DFT results

| Formula | Space group | Case | Functional | Result | observed |
|---|---|---|---|---|---|
| tetragonal BaWO4 | - | applied [110]–[001] shear of +3.6% | hybrid DFT (HSE06) | calculated smallest valence-to-conduction band gap at the same k-point 6.460 eV; strain-induced change in total energy 1.870 meV per atom; shear stress 0.965 GPa | - |
| K2PdH2 | No. 139 | - | hybrid DFT (HSE06) | calculated smallest valence-to-conduction band gap at the same k-point 2.000 eV | - |
| InSbS3 | No. 12 | - | r²SCAN+D3(BJ) | calculated smallest valence-to-conduction band gap at the same k-point 1.550 eV | - |
| MgZn3Se2Te2 | No. 8 | - | DFT (PBEsol) | calculated smallest valence-to-conduction band gap at the same k-point 0.928 eV | - |
| La3CuSnSe7 | No. 173 | [11-20] axis strained uniaxially by -1.5% | hybrid DFT (HSE06) | calculated smallest valence-to-conduction band gap at the same k-point 2.245 eV | - |
| Mg6ZnO7 | No. 139 | (110)-plane biaxial strain: +0.8% | hybrid DFT (HSE06) | calculated smallest valence-to-conduction band gap at the same k-point 5.441 eV | - |
| ordered Cs0.5Li0.5I | No. 129 | [001] axis strained uniaxially by -1.5% | DFT (r2SCAN) | calculated smallest valence-to-conduction band gap at the same k-point 4.640 eV | - |
| Al2ZrO5 | No. 63 | (001)-plane biaxial strain: +1% | GW (G0W0@r²SCAN) | calculated smallest valence-to-conduction band gap at the same k-point 7.202 eV | - |
| BaZnBO3F | P-6 | - | r²SCAN0 | calculated smallest valence-to-conduction band gap at the same k-point 7.101 eV | - |
| Al6PAs2Sb3 | No. 156 | (0001)-plane biaxial strain: +0.75% | M05 | calculated smallest valence-to-conduction band gap at the same k-point 1.537 eV | - |
| ordered Sn0.2Ge0.1Si0.7 | No. 160 | - | HSE12s+SOC | calculated smallest valence-to-conduction band gap at the same k-point 0.667 eV | - |
| Fr2CsK3Cl6 | No. 12 | - | HSEsol+SOC | calculated smallest valence-to-conduction band gap at the same k-point 5.702 eV | - |
| Na2GeMoN4 | No. 82 | [001] axis strained uniaxially by -1.6% | hybrid DFT (HSE06) | calculated smallest valence-to-conduction band gap at the same k-point 3.103 eV | - |
| Pb2HfZrO6 | No. 146 | - | hybrid DFT (HSE06) | calculated smallest valence-to-conduction band gap at the same k-point 4.863 eV | - |
| Zr2N2Se | No. 164 | - | hybrid DFT (HSE06) | calculated smallest valence-to-conduction band gap at the same k-point 2.506 eV | - |
| c-BN | - | - | DFT (LDA) | calculated smallest valence-to-conduction band gap at the same k-point 8.819 eV | BN (hexagonal (layered), P63/mmc): smallest direct gap = 6.42 eV (film, 300 K, photocurrent excitation spectroscopy) |